DFT results

According to r2SCAN+rVV10 shifted to the HSE06 gap, C22H42Cl4N4Pd (C2/m) has a refractive index at 589 nm (along b) of 1.66, a refractive index at 589 nm (at 3° from c) of 1.66 and a refractive index at 589 nm (nearly perpendicular to the bc plane) of 1.74.
At the r²SCAN level, actinium magnesium hydride (AcMgH5) (Cmcm) shows an energy above hull of 5 meV/atom, a cohesive energy of 2.91 eV/atom, a density of 5.63 g/cm³ and a formation energy with spin-orbit coupling of -0.492 eV/atom.
According to r2SCAN+U, monoclinic Ba2CuSi2O7 has a volume of 15 Å³ per atom. Measurements on Ba2CuSi2O7 (P-421m) find a volume of 15.19 Å³/atom (diffraction).
According to r2SCAN+rVV10, mercury arsenide (HgAs2) (C2/m) has a field gradient Vzz (As) of -9.84 ×10²¹ V/m², a field gradient's asymmetry (As) of 0.50, a quadrupole coupling size (As) of 74.0 MHz and a highest NQR line (As) of 38.5 MHz.
At the r²SCAN level, MnPtAl (P63/mmc) shows a field gradient Vzz (Mn) of -1.79 ×10²¹ V/m², a field gradient's asymmetry (Mn) of 0.00, a quadrupole coupling size (Mn) of 14.3 MHz, a highest NQR line (Mn) of 4.29 MHz, a field gradient Vzz (Al) of 3.14 ×10²¹ V/m² and a field gradient's asymmetry (Al) of 0.00.
According to r2SCAN+rVV10, CsNaTeCl6 (P312) has an electron density of states mass of 3.5 m_e, an effective density of conduction states at 300 K of 1.6e+20 per cm³, a distance to the next conduction band of 0.15 eV, a hole mass of 19 m_e, a hole density of states mass of 17 m_e and an effective density of valence states at 300 K of 1.7e+21 per cm³.
At the r2SCAN+rVV10 level, RbMnP2Se7 (P1) shows an electrons per atom (filled shells, Rb 4p) of 6.0, a band centre from the Fermi level (filled shells, Rb 4p) of -11.07 eV, an electrons per atom (filled shells, Mn 3d) of 5.3, a band centre from the Fermi level (filled shells, Mn 3d) of -3.36 eV, an electrons per atom (filled shells, P 3p) of 3.0 and an electrons per atom (filled shells, Se 4p) of 4.5.
At the r²SCAN level, palladium platinum gallium antimonide (Pd2Pt7GaSb2) (Cmmm) shows a states at the Fermi level per eV per atom of its element (Pd 4d) of 0.47, a states at the Fermi level per eV per atom of its element (Pt 5d) of 0.80, a states at the Fermi level per eV per atom of its element (Ga 4s) of 0.13, a states at the Fermi level per eV per atom of its element (Ga 4p) of 0.084, a states at the Fermi level per eV per atom of its element (Sb 5s) of 0.045 and a states at the Fermi level per eV per atom of its element (Sb 5p) of 0.42.